Within DFT (PBEsol), Mg<sub>5</sub>ZnO<sub>6</sub> (P-6m2) (under 2 GPa) (remark: without LO-TO splitting) is found to have a highest phonon wavenumber at q = 0 (without LO–TO splitting) of 627 1/cm.
Within PET-OMat-S (machine-learned potential), Cs<sub>2</sub>HfBr<sub>2</sub>I<sub>4</sub> (C2/m) (in the Tl<sub>2</sub>HfBr<sub>2</sub>I<sub>4</sub> lattice) (remark: without LO-TO splitting) is found to have a highest phonon wavenumber at q = 0 (without LO–TO splitting) of 195 1/cm.
Within rVV10, stannous bromide (C2/m) (+1.5% uniaxial deformation along [100], cell otherwise fixed) (remark: without LO-TO splitting) is found to have a highest phonon wavenumber at q = 0 (without LO–TO splitting) of 152 1/cm.
GaAl<sub>2</sub>N<sub>3</sub> (Immm) (under 4 GPa) was studied in DFT (PBEsol) (remark: without LO-TO splitting), where its highest phonon wavenumber at q = 0 (without LO–TO splitting) equals 659 1/cm.
Hf<sub>4</sub>CuGa (I422) was studied in MACE-MPA-0 (machine-learned potential) (remark: without LO-TO splitting), where its highest phonon wavenumber at q = 0 (without LO–TO splitting) equals 178 1/cm.
BaAu<sub>2</sub>GeSe<sub>4</sub> (I222) was studied in DFT (PBEsol) (remark: without LO-TO splitting), where its highest phonon wavenumber at q = 0 (without LO–TO splitting) equals 264 1/cm.
3R-molybdenum diselenide was studied in rev-vdW-DF2 (remark: without LO-TO splitting), where its highest phonon wavenumber at q = 0 (without LO–TO splitting) equals 342 1/cm. Experiment gives MoSe2 (bilayer, P63/mmc) a highest zone-centre phonon of 354 cm⁻¹ (few layers, 2 layers, 4 K, near-resonant Raman).
Au4Si (I-42m) was studied in SG4 (remark: without LO-TO splitting), where its highest phonon wavenumber at q = 0 (without LO–TO splitting) equals 337 1/cm.